Simulation summary

Crystal  Symmetry  Method  Bulk modulus [GPa]  experiment
Al2W3O12  Pbcn  r2SCAN, Reuss's bound, as under hydrostatic pressure  52  -
perovskite calcium stannate  -  r2SCAN+rVV10  170  bulk modulus = 163 GPa (high-pressure diffraction)